Computed values

PET-OMat-S (machine-learned potential) predicts that Fe4Co6MnNi5 (space group Fmmm) has a shear modulus (Hill average) of 74.84 GPa, a Young's modulus (Hill average) of 192.4 GPa, a highest zone-centre vibration of the computed cell of 291.9 cm⁻¹, a Poisson's ratio (Hill average) of 0.286, a longitudinal speed of sound in a polycrystal of 5.370 km/s and a transverse speed of sound in a polycrystal of 2.941 km/s.
PET-OMat-S (machine-learned potential) predicts that NaLi3Ge8N12 (space group Cm) has a shear modulus (Hill average) of 83.37 GPa, a Young's modulus (Hill average) of 203.9 GPa, a highest zone-centre vibration of the computed cell of 873.7 cm⁻¹, an energy of mixing from LiGe2N3 and NaGe2N3 in the Cmc21 structure of 10.80 meV/atom, a Poisson's ratio (Hill average) of 0.223 and a longitudinal speed of sound in a polycrystal of 7.073 km/s.
GGA-PBEsol gives B1 CaSe a shear modulus (Hill average) of 35.08 GPa, a Young's modulus (Hill average) of 86.25 GPa, an elastic constant C11 of 120.4 GPa, an elastic constant C12 of 19.41 GPa, an elastic constant C44 of 27.40 GPa and a Poisson's ratio (Hill average) of 0.229.
SevenNet-0 (machine-learned potential) gives AlGa7P7Sb (space group Cm) a shear modulus (Hill average) of 29.27 GPa, a Young's modulus (Hill average) of 77.13 GPa, a highest zone-centre vibration of the computed cell of 396.3 cm⁻¹, an energy of mixing from Ga8P7Sb and Al8P7Sb in the Cm structure of 2.440 meV/atom, a Poisson's ratio (Hill average) of 0.318 and a Vickers hardness (empirical estimate) of 4.419 GPa.
MACE-MPA-0 (machine-learned potential) predicts that Pd₃Pt₃Ga₂ (space group Fmmm) has a shear modulus (Hill average) of 55.77 GPa, a Young's modulus (Hill average) of 150.7 GPa, a highest zone-centre vibration of the computed cell of 220.3 cm⁻¹, a Poisson's ratio (Hill average) of 0.351, a longitudinal speed of sound in a polycrystal of 4.144 km/s and a transverse speed of sound in a polycrystal of 1.985 km/s.
PET-OMat-S (machine-learned potential) predicts that MoSiC₂ (space group P6₃mc) has a shear modulus (Hill average) of 70.92 GPa, a Young's modulus (Hill average) of 190.5 GPa, an elastic constant C11 of 283.1 GPa, an elastic constant C12 of 155.9 GPa, an elastic constant C13 of 137.2 GPa and an elastic constant C33 of 408.2 GPa.
PET-OMat-S (machine-learned potential) gives fcc Sc a shear modulus (Hill average) of 20.47 GPa, a Young's modulus (Hill average) of 53.91 GPa, an elastic constant C11 of 63.30 GPa, an elastic constant C12 of 41.99 GPa, an elastic constant C44 of 31.63 GPa and a Poisson's ratio (Hill average) of 0.317. Experiment gives Sc (P63/mmc) a shear modulus of 29 GPa (polycrystal, 296 K) and a Young's modulus of 75.2 GPa (298 K). Experiment gives Sc (α, P63/mmc) a Poisson's ratio of 0.279.
PET-OMAD-S (machine-learned potential) predicts that Nb₆PtAu (space group Pm-3) has a shear modulus (Hill average) of 67.10 GPa, a Young's modulus (Hill average) of 180.0 GPa, an energy of mixing from Nb3Au and Nb3Pt in the Pm-3n structure of 0.085 meV/atom, a Poisson's ratio (Hill average) of 0.341, a longitudinal speed of sound in a polycrystal of 4.911 km/s and a transverse speed of sound in a polycrystal of 2.413 km/s.
PET-MAD-S 1.6 (machine-learned potential) predicts that Ta2NbCN2 (space group Amm2) has a shear modulus (Hill average) of 162.3 GPa and a Young's modulus (Hill average) of 405.9 GPa.
GFN1-xTB (tight binding) predicts that Ge₁₈SnSi (space group Cm) has a shear modulus (Hill average) of 31.49 GPa, a Young's modulus (Hill average) of 82.03 GPa, a highest zone-centre vibration of the computed cell of 327.5 cm⁻¹, an energy of mixing from Ge9Si and Ge9Sn in the R3m structure of -6.291 meV/atom, a Poisson's ratio (Hill average) of 0.302 and a Vickers hardness (empirical estimate) of 4.756 GPa.
PET-OMAD-S (machine-learned potential) predicts that MoGaSi (space group P3₂12) has a shear modulus (Hill average) of 113.9 GPa, a Young's modulus (Hill average) of 281.1 GPa, an elastic constant C11 of 322.6 GPa, an elastic constant C12 of 76.11 GPa, an elastic constant C13 of 104.9 GPa and an elastic constant C33 of 379.5 GPa.
MACE-MPA-0 (machine-learned potential) predicts that Ga₄AlAs₅ (space group Cm) has a shear modulus (Hill average) of 33.77 GPa and a Young's modulus (Hill average) of 87.01 GPa.
GGA-PBEsol predicts that CdZn₃O₄ (space group Cm) has a shear modulus (Hill average) of 30.06 GPa, a Young's modulus (Hill average) of 83.71 GPa, a Poisson's ratio (Hill average) of 0.392, a longitudinal speed of sound in a polycrystal of 5.314 km/s and a transverse speed of sound in a polycrystal of 2.237 km/s.
PET-OMAD-S (machine-learned potential) gives TiNbGe₂ (space group Cmmm) a shear modulus (Hill average) of 43.24 GPa and a Young's modulus (Hill average) of 117.3 GPa.
PET-OMat-S (machine-learned potential) gives cubic BAs (space group F-43m) a shear modulus (Hill average) of 119.2 GPa, a Young's modulus (Hill average) of 272.6 GPa, an elastic constant C11 of 257.4 GPa, an elastic constant C12 of 62.63 GPa, an elastic constant C44 of 136.4 GPa and a Poisson's ratio (Hill average) of 0.144. In the lab, BAs (F-43m) shows a shear modulus of 128 GPa (cubic), a Young's modulus of 388 GPa (cubic, single crystal), a C11 of 285 GPa (zinc blende, single crystal, surface acoustic waves and picosecond ultrasonics), a C12 of 79.5 GPa (zinc blende, single crystal, from C11 and literature bulk modulus), a C44 of 173 GPa (single crystal, 295 K, picosecond interferometry) and a Poisson's ratio of 0.22 (cubic).
SevenNet-0 (machine-learned potential) predicts that Li₃AgC₂O₆ (space group P1) has a shear modulus (Hill average) of 14.70 GPa, a Young's modulus (Hill average) of 38.85 GPa, a highest zone-centre vibration of the computed cell of 1491 cm⁻¹, a Poisson's ratio (Hill average) of 0.322, a longitudinal speed of sound in a polycrystal of 4.330 km/s and a transverse speed of sound in a polycrystal of 2.219 km/s.